DFT results

## zirconium titanium molybdenum nitride (ZrTi3MoN5) (R3m), ε_biax = -1.6% in the (0001) plane
GGA-PBEsol results
average volume per atom: 9.7 Å^3/atom

## intermetallic IrCu5Al6 (Pmmm)
GGA-PBEsol results
average volume per atom: 13.0 Å^3/atom

## magnesium zinc oxide (MgZn2O3) (Cc)
GGA-PBEsol results
average volume per atom: 11.9 Å^3/atom

## barium aluminum zirconium oxide (BaAl2ZrO6) (R32), at p = 1.5 GPa
rigid-ion Morse (force field) results
average volume per atom: 10.8 Å^3/atom

## tetragonal Sr2MgWO6
GGA-PBEsol results
average volume per atom: 12.3 Å^3/atom

## lanthanum platinum oxide (La2PtO4) (I4/mmm)
GGA-PBE results
average volume per atom: 15.4 Å^3/atom

## intermetallic MoRu2Ir2Al4 (P3m1), uniaxial strain ∥ [0001]: -1.5%
r²SCAN results
average volume per atom: 16.8 Å^3/atom

## manganese iron boride (MnFeB8) (P2/m)
GGA-PBEsol results
average volume per atom: 7.1 Å^3/atom

## AlB5P6 (Amm2), at 1 GPa
GFN1-xTB (tight binding) results
average volume per atom: 16.8 Å^3/atom

## SnPbSeTe (P4/mmm), uniaxial strain ∥ [001]: -3%
PET-OMAD-S (machine-learned potential) results
average volume per atom: 29.1 Å^3/atom

## Au2Ga2SSe3 (P3m1)
PBE+D3(BJ) results
average volume per atom: 25.2 Å^3/atom

## Ge3Si (P-6m2), uniaxial strain ∥ [0001]: +3%
PET-OMAD-S (machine-learned potential) results
average volume per atom: 22.4 Å^3/atom

## Cr2MoCN2 (Amm2), at p = 4 GPa
MACE-MPA-0 (machine-learned potential) results
average volume per atom: 8.7 Å^3/atom

## intermetallic Ti5Nb (Pmmm), ε_biax = +1.2% in the (010) plane
PET-MAD-S 1.6 (machine-learned potential) results
average volume per atom: 17.7 Å^3/atom

## manganese iron molybdenum oxide (Mn2FeMoO6) (P1)
PBE+U results
average volume per atom: 11.4 Å^3/atom

## Cd2Sn2STe3 (Pmmm)
PET-MAD-S 1.6 (machine-learned potential) results
average volume per atom: 28.2 Å^3/atom

## MoCo3GeSi3 (R3), at p = 6 GPa
GGA-PBE results
average volume per atom: 12.1 Å^3/atom

## gallium aluminum arsenide (Ga3AlAs4) (P-4m2), ε_biax = +2% in the (001) plane
GGA-PBEsol results
average volume per atom: 23.5 Å^3/atom

## nitratine (NaNO3) (R-3c), at 2 GPa
r²SCAN results
average volume per atom: 11.4 Å^3/atom
lab value: NaNO3 (R-3c) at ambient pressure: volume = 12.50 Å³/atom (diffraction)

## Zn4SeTe3 (R3m), uniaxial strain ∥ [0001]: +1.5%
GGA-PBE results
average volume per atom: 28.3 Å^3/atom

## TiSi2O6 (C222)
GGA-PBEsol results
average volume per atom: 15.6 Å^3/atom

## RuZr2N3 (P-3m1)
LAK results
average volume per atom: 11.6 Å^3/atom

## β-cristobalite SiO2 (Fd-3m), uniaxial strain ∥ [001]: +2.4%
GGA-PBE results
average volume per atom: 17.4 Å^3/atom
lab value: unstrained SiO2 (Fd-3m): volume = 15.04 Å³/atom (diffraction)

## hafnium zirconium germanide (HfZrGe2) (Pmmn)
GGA-PBE results
average volume per atom: 19.2 Å^3/atom